Calculated properties

PBEsol gives tetragonal HfO6Sr2Ti [I4/m] a static permittivity of 57.7. As measured, SrHf0.5Ti0.5O3 (alloy) has a static permittivity of 62.8 (epitaxial film, grown at 750 °C).
r2SCAN gives tetragonal As2Ga3P [I-4m2] a static permittivity of 12.7.
PBE predicts that rhombohedral Ga2InO6Sc [R3] has a static permittivity of 17.7.
PBE predicts that rhombohedral strontium nitride bromide [R-3m] (in the Sr2NCl lattice) has a static permittivity of 13.9.
LDA gives cubic perovskite cesium zinc trifluoride a static permittivity of 8.6.
PBEsol gives rhombohedral AlGaO3 [R3c] a static permittivity of 12.6.
PBEsol predicts that trigonal ordered Sc0.5Ga0.5N [P3m1] has a static permittivity of 12.9.
PBEsol predicts that Al4PAs3 [Pmm2] (+3% biaxial strain in the (001) plane, other dimensions held) (remark: doubtful) has a static permittivity of 11.9.
PBE predicts that RbScF4 [P4/mbm] (on the lattice of RbAlF4) has a static permittivity of 8.6.
PBEsol predicts that wurtzite zinc selenide [P6_3mc] (remark: doubtful) has a static permittivity of 10.0. Experimentally, ZnSe (F-43m) has a static permittivity of 9.2 (300 K).
PBE+D3(BJ) gives 1T-hafnium disulfide (ε = +2% along [1-100], all other strain components zero) a static permittivity of 30.3. In experiments on unstrained HfS2 (CdI2 type, P-3m1), the static permittivity is 23.1 (in the basal plane, 298 K, from oscillator fit to reflectance, infrared reflectance).
PBE gives hexagonal lithium bromide [P6_3/mmc] a static permittivity of 14.2. Experimentally, LiBr (NaCl type, Fm-3m) has a static permittivity of 13.2 (infrared reflectivity oscillator fit).
PBE gives trigonal ordered K0.5Na0.5Cl [P-3m1] ((0001) in-plane biaxial strain of +0.75%) a static permittivity of 6.5.
PBEsol gives cubic aluminum phosphide (3 GPa) a static permittivity of 10.3. Experiment gives AlP (cubic, F-43m) at ambient pressure a static permittivity of 9.6.
PBEsol predicts that α-LiFeO2-type lithium indium oxide has a static permittivity of 23.2.
PBEsol gives tetragonal Ca2N2Zn [I4/mmm] (remark: doubtful) a static permittivity of 15.4.
PBE+D3(BJ) gives tetragonal CaO2Sn [P4mm] a static permittivity of 13.9.
PBEsol predicts that 2H-aluminum nitride ((0001) in-plane biaxial strain of -0.5%) has a static permittivity of 8.5. In experiments on unstrained AlN (P63mc), the static permittivity is 8.8 (298 K).
PBEsol gives orthorhombic MgSiN2 [Pna21] (+1% biaxial strain in the (010) plane) a static permittivity of 8.9. As measured, unstrained MgSiN2 (Pna21) has a static permittivity of 9.5 (powder).
PBE+D3(BJ) gives hexagonal bismuth tellurochloride [P6_3mc] ((0001) in-plane biaxial strain of +4.5%) (remark: doubtful) a static permittivity of 29.1.
PBEsol gives 3R-CuO2Rh (remark: doubtful) a static permittivity of 13.4.
PBE predicts that trigonal lanthanum yttrium oxide [P3m1] ((11-20) in-plane biaxial strain of -2.4%) has a static permittivity of 22.8. Measurements on LaYO3 (Pnma) find a static permittivity of 29 (film, La2O3 and Y2O3 combined 1:1).
PBEsol predicts that NaAgClBr [R3m] (-0.75% biaxial strain in the (0001) plane) has a static permittivity of 8.9.
PBEsol gives YInGa2O6 [P-3m1] a static permittivity of 15.6.
PBE gives antifluorite sodium oxide (uniaxial [111] strain of -2.4%) a static permittivity of 7.4. As measured, unstrained Na2O (Fm-3m) has a static permittivity of 15 (at 450 MHz).
PBE gives tetragonal zinc oxide [P4_2/mnm] (remark: doubtful) a static permittivity of 10.2. In experiments on ZnO (P63mc), the static permittivity is 8.84.
PBEsol predicts that hexagonal ordered Ge1.5Si1.5N4 [P-6] ((0001) in-plane biaxial strain of -1.2%) has a static permittivity of 9.3.
PBEsol gives tetragonal ordered Hf0.5Zr0.5O2 [P-4m2] (in the HfTiO4 lattice) a static permittivity of 28.3. In experiments on Hf0.5Zr0.5O2 (alloy), the static permittivity is 61 (10 nm film, 1 kHz, zero bias, oxygen-deficient (0.1 s ozone dose), mixed orthorhombic/tetragonal, small-signal capacitance).
PBE gives tetragonal ordered RbCl0.5Br0.5 [P4/mmm] ((001) in-plane biaxial strain of +3%) a static permittivity of 13.6.
LDA predicts that cubic carbon [Fd-3m] (1.5 GPa) has a static permittivity of 5.8. Experimentally, C (diamond, Fd-3m) at ambient pressure has a static permittivity of 5.5 (298 K).
PBEsol predicts that rhombohedral AlGaIn2O6 [R3] has a static permittivity of 13.8.
PBEsol gives Na2LiAlH6 [Fm-3m] a static permittivity of 11.7.